compound	symmetry	case	theory	result	measured
trigonal Al2AsSb	P3m1	-	GGA-PBE	elastic stiffness constant C33 121.3 GPa; elastic stiffness constant C44 26.42 GPa; Poisson's ratio (Hill) 0.259; Vickers hardness HV from an empirical formula 4.884 GPa; polycrystalline longitudinal sound velocity 5.057 km s⁻¹; polycrystalline shear wave velocity 2.882 km s⁻¹	-
wurtzite AlAs	P6_3mc	on the lattice of GaAs	r²SCAN	elastic stiffness constant C33 163.6 GPa; elastic stiffness constant C44 35.72 GPa; Poisson's ratio (Hill) 0.263; polycrystalline longitudinal sound velocity 6.052 km s⁻¹; polycrystalline shear wave velocity 3.433 km s⁻¹; θD from the mean sound velocity 401.1 K	unstrained AlAs (F-43m): Poisson's ratio = 0.27, longitudinal speed of sound = 5.7 km/s (approximate, derived from GaAs/AlAs superlattice line frequencies with elastic model, along growth axis, Raman folded acoustic phonons); unstrained AlAs (sphalerite, F-43m): Debye temperature = 417 K
trigonal Cd2SSe	P3m1	on the lattice of Hg2SSe	GGA-PBEsol	elastic stiffness constant C33 82.34 GPa; elastic stiffness constant C44 14.34 GPa; Poisson's ratio (Hill) 0.347; polycrystalline longitudinal sound velocity 3.738 km s⁻¹; polycrystalline shear wave velocity 1.809 km s⁻¹; θD from the mean sound velocity 201.2 K	-
tetragonal Ca2ZrSnO6	P4/mmm	-	LDA	elastic stiffness constant C33 358.0 GPa; elastic stiffness constant C44 66.80 GPa	-
trigonal In4TeSe2S	P3m1	-	PBE+D3(BJ)	elastic stiffness constant C33 33.67 GPa; elastic stiffness constant C44 10.65 GPa	-
trigonal GeSi3C4	P3m1	on the lattice of PbSi3C4	GGA-PBEsol	elastic stiffness constant C33 357.1 GPa; elastic stiffness constant C44 130.6 GPa	-
rhombohedral AgScF4	R-3m	-	GGA-PBE	elastic stiffness constant C33 97.17 GPa; elastic stiffness constant C44 14.46 GPa; Poisson's ratio (Hill) 0.386; polycrystalline longitudinal sound velocity 4.530 km s⁻¹; polycrystalline shear wave velocity 1.952 km s⁻¹; θD from the mean sound velocity 274.5 K	-
2H-WSe2	-	-	rev-vdW-DF2	elastic stiffness constant C33 50.04 GPa; elastic stiffness constant C44 17.17 GPa; Poisson's ratio (Hill) 0.201	WSe2 (2H, P63/mmc): C33 = 52.1 GPa (few layers, 300 K, Raman spectroscopy with linear chain analysis), C44 = 18.6 GPa (few layers, 300 K, Raman spectroscopy with linear chain analysis)
rhombohedral InS	R3m	-	PBE+D3(BJ)	elastic stiffness constant C33 35.57 GPa; elastic stiffness constant C44 11.67 GPa; Poisson's ratio (Hill) 0.259	-
trigonal Sn3N4	P31c	-	r²SCAN	elastic stiffness constant C33 200.0 GPa; elastic stiffness constant C44 46.14 GPa	-
CaSrSn2O6	P4/mmm	-	GGA-PBEsol	elastic stiffness constant C33 313.7 GPa; elastic stiffness constant C44 71.86 GPa; Poisson's ratio (Hill) 0.266; polycrystalline longitudinal sound velocity 6.912 km s⁻¹; polycrystalline shear wave velocity 3.901 km s⁻¹; θD from the mean sound velocity 546.4 K	-
hexagonal CdS	P6_3mc	on the lattice of CdSe	GGA-PBEsol	elastic stiffness constant C33 65.94 GPa; elastic stiffness constant C44 17.58 GPa; Poisson's ratio (Hill) 0.245; polycrystalline longitudinal sound velocity 3.705 km s⁻¹; polycrystalline shear wave velocity 2.152 km s⁻¹; θD from the mean sound velocity 234.1 K	unstrained CdS (P63mc): Poisson's ratio = 0.38, longitudinal speed of sound = 4.5 km/s (single crystal, 300 K, piezoelectrically active mode), transverse speed of sound = 1.76 km/s, Debye temperature = 219 K; unstrained CdS (hexagonal, P63mc): C33 = 93.8 GPa (single crystal, constant electric field), C44 = 14.7 GPa (single crystal, 293 K, ultrasonic)
tetragonal ScYN2	P4/mmm	on the lattice of ScInN2	r²SCAN	elastic stiffness constant C33 509.3 GPa; elastic stiffness constant C44 153.6 GPa	-
hexagonal Na3Sb	P6_3/mmc	-	LDA	elastic stiffness constant C33 54.90 GPa; elastic stiffness constant C44 9.27 GPa; Poisson's ratio (Hill) 0.243; polycrystalline longitudinal sound velocity 3.801 km s⁻¹; polycrystalline shear wave velocity 2.215 km s⁻¹; θD from the mean sound velocity 242.6 K	-
trigonal InPO4	P3_121	-	GGA-PBEsol	elastic stiffness constant C33 63.00 GPa; elastic stiffness constant C44 10.41 GPa; Poisson's ratio (Hill) 0.269; polycrystalline longitudinal sound velocity 2.802 km s⁻¹; polycrystalline shear wave velocity 1.575 km s⁻¹; θD from the mean sound velocity 216.2 K	-
tetragonal CdPbAs2	P-4m2	-	GGA-PBE	elastic stiffness constant C33 54.94 GPa; elastic stiffness constant C44 23.21 GPa; Poisson's ratio (Hill) 0.326; polycrystalline longitudinal sound velocity 3.211 km s⁻¹; polycrystalline shear wave velocity 1.631 km s⁻¹; θD from the mean sound velocity 172.9 K	-
K3P	P63/mmc	-	GGA-PBEsol	elastic stiffness constant C33 35.15 GPa; elastic stiffness constant C44 5.47 GPa; Poisson's ratio (Hill) 0.302; polycrystalline longitudinal sound velocity 3.715 km s⁻¹; polycrystalline shear wave velocity 1.978 km s⁻¹; θD from the mean sound velocity 202.6 K	-
tetragonal CsRb3I2Br2	I4/mmm	-	GGA-PBE	elastic stiffness constant C33 23.87 GPa; elastic stiffness constant C44 3.26 GPa; Poisson's ratio (Hill) 0.281; polycrystalline longitudinal sound velocity 2.252 km s⁻¹; polycrystalline shear wave velocity 1.244 km s⁻¹; θD from the mean sound velocity 111.6 K	-
rhombohedral Mg2AsBr	R3m	-	GGA-PBE	elastic stiffness constant C33 18.21 GPa; elastic stiffness constant C44 6.61 GPa	-
trigonal PbSnBr6	P312	-	rev-vdW-DF2	elastic stiffness constant C33 16.89 GPa; elastic stiffness constant C44 1.27 GPa; Poisson's ratio (Hill) 0.368	-
trigonal Ca2AsCl	P3m1	-	GGA-PBEsol	elastic stiffness constant C33 66.97 GPa; elastic stiffness constant C44 3.76 GPa; Poisson's ratio (Hill) 0.368	-
trigonal ZrSe2	P-3m1	-	optB88-vdW	elastic stiffness constant C33 37.15 GPa; elastic stiffness constant C44 10.20 GPa; Poisson's ratio (Hill) 0.227	-
trigonal Al4TeSeS2	P3m1	on the lattice of Ga4TeSeS2	PBE+D3(BJ)	elastic stiffness constant C33 43.37 GPa; elastic stiffness constant C44 12.74 GPa	-
GaTaO4	I41/amd	-	r²SCAN	elastic stiffness constant C33 493.9 GPa; elastic stiffness constant C44 76.69 GPa; Poisson's ratio (Hill) 0.351; polycrystalline longitudinal sound velocity 6.857 km s⁻¹; polycrystalline shear wave velocity 3.286 km s⁻¹; θD from the mean sound velocity 494.3 K	-